Calculated properties

Q: What does r²SCANh give for Y4N2Te3 in Pnnm?
A: The calculated VBM–CBM gap is 1.00 eV.

Task: estimate the revTPSS result for Ge2 Ir1 Rh1 in #31.
Answer: calculated VBM–CBM gap 0.00 eV

Task: estimate the DD-RSH-CAM with spin-orbit coupling result for Al1 Ga1 Li2 N4 Sr2 in #2.
Answer: calculated VBM–CBM gap 3.82 eV

Task: estimate the HSEsol result for Ag15 Ba16 K1 P1 Sb15 in #187.
Answer: calculated VBM–CBM gap 0.48 eV

Experiment gives CaTe (Fm-3m) an optical gap of 4.1 eV.
Q: What does HSE give for NaCl-type CaTe?
A: The calculated VBM–CBM gap is 2.29 eV.

Task: estimate the r²SCAN+rVV10 result for Be15 Hf16 Hg1 Ni1 Rb2 Te16 in #1.
Answer: calculated VBM–CBM gap 0.00 eV

Q: What does DD-r²SCANH with spin-orbit coupling give for GaO in Pbca?
A: The calculated VBM–CBM gap is 4.06 eV.

Task: estimate the r²SCAN result for CsBa2Sr4Ca2H5S6 in I4/mmm.
Answer: calculated VBM–CBM gap 2.69 eV

Task: estimate the HSE result for Li11 O16 Ti5 in #2.
Answer: calculated VBM–CBM gap 4.07 eV

Q: What does r²SCAN+rVV10 give for O6 Pd1 Pt1 Sr2 in #11?
A: The calculated VBM–CBM gap is 1.57 eV.

Q: What does HSE give for Cd1 In15 O48 Si1 Y15 in #1?
A: The calculated VBM–CBM gap is 4.19 eV.

As measured, Hg0.25Cd0.75Te (alloy, F-43m) has an optical gap of 1.03 eV (film, electrodeposited, annealed at 300 C, optical absorption).
Task: estimate the r²SCAN+rVV10 result for ordered Hg₀.₂₅Cd₀.₇₅Te in #215.
Answer: calculated VBM–CBM gap 0.71 eV

Experimentally, Ga2S3 (α) has a band gap of 3.42 eV (77 K, transmission and reflectivity).
Q: What does HSE give for Ga2S3 in P-3m1?
A: The calculated VBM–CBM gap is 2.57 eV.

Experimentally, Cu3AsS4 (I-42m) has a band gap of 1.2 eV.
Task: estimate the HSE06+D3 result for tetragonal Cu₃AsS₄.
Answer: calculated VBM–CBM gap 1.21 eV

Q: What does r²SCAN give for Mo26Sb in R-3m?
A: The calculated VBM–CBM gap is 0.00 eV.

Task: estimate the HSE result for Mo1 O3 Sc1 in #62.
Answer: calculated VBM–CBM gap 2.49 eV

In the lab, Mg2GeO4 (spinel, Fd-3m) shows an optical gap of 5.1 eV (film, spectroscopic ellipsometry).
Q: What does HSE give for Mg2GeO4 in Pnma?
A: The calculated VBM–CBM gap is 5.50 eV.

Task: estimate the HSE result for Li8MgAl10O20 in P-1.
Answer: calculated VBM–CBM gap 8.16 eV

Task: estimate the r²SCAN result for Al12 Au8 Pd16 Zn11 Zr1 in #164.
Answer: calculated VBM–CBM gap 0.00 eV

Q: What does r²SCAN+U give for Mn2 Ni11 O13 in #2?
A: The calculated VBM–CBM gap is 2.70 eV.

Task: estimate the r²SCAN result for Co1 Cu49 Ge6 in #25.
Answer: calculated VBM–CBM gap 0.00 eV

Q: What does HSE give for Li6 S2 Te1 in #71?
A: The calculated VBM–CBM gap is 3.23 eV.

Task: estimate the HSE result for Mg2PBr in R-3m.
Answer: calculated VBM–CBM gap 1.85 eV

Experiment gives TiSe2 (P-3m1) a band gap of 0.08 eV (1T, normal (undistorted) phase, single crystal, ARPES).
Task: estimate the r²SCAN+D4 result for 1T-TiSe2 in P-3m1.
Answer: calculated VBM–CBM gap 0.00 eV